Computed values

m-ZrO₂ by MACE-MPA-0 (machine-learned potential) (remark: without LO-TO splitting) → highest phonon wavenumber at q = 0 (without LO–TO splitting) 683 cm⁻¹ [experiment: highest zone-centre phonon 753 cm⁻¹ (monoclinic, powder, Raman spectroscopy)]
Pb₄Te₃Se in No. 215 by r2SCAN+D3(BJ) (remark: doubtful: it includes the strain energy of another functional's geometry) → enthalpy of formation -0.25 eV atom⁻¹
SnGe7Te8 in Cm by optB88-vdW → mh* (harmonic average over directions) 1.068 m_e
Ni₆BAs₂ in No. 189 by MACE-MPA-0 (machine-learned potential) → enthalpy of formation -0.26 eV atom⁻¹
NaLiNi₄O₆ in No. 164 by MACE-MPA-0 (machine-learned potential) → softest optical mode frequency at q = 0 (negative if unstable) 59.08 cm⁻¹
orthorhombic CsPbBr₃ in No. 62, +1.2% (001) biaxial strain by PET-OMAD-S (machine-learned potential) → volume per atom 37.1 Å3/atom [experiment: unstrained CsPbBr3 (Pnma): volume 39.66 Å³/atom (293 K, diffraction)]
Y₂CdSe₄ in No. 227, pressure: 1.5 GPa by SevenNet-l3i5 (machine-learned potential) → volume per atom 28.7 Å3/atom
TaNbMo₄P₆ in No. 8, -1.5% (100) biaxial strain by r²SCAN (remark: doubtful: the average over energy may be far from the value at the Fermi level itself, and can even change the other way) → mean density of states in a window of roughly ±0.4 eV centred on EF 0.420 states/eV per atom
Rb₃K₃Au₂O₂ in No. 115 by GGA-PBE → a 5.480 Å, c 10.93 Å, volumetric mass density 4.044 g/cm3, mean nearest-neighbour distance 2.940 Å
ilmenite-type MnSnO₃ in No. 148, -1.5% (0001) biaxial strain by GGA-PBEsol → net magnetization 0.00 μB per atom
CaBeS₄ in No. 14 by PET-MAD-S 1.6 (machine-learned potential) → volume per atom 18.7 Å3/atom
rock-salt ScBi in No. 225 by GGA-PBE → volume per atom 27.3 Å3/atom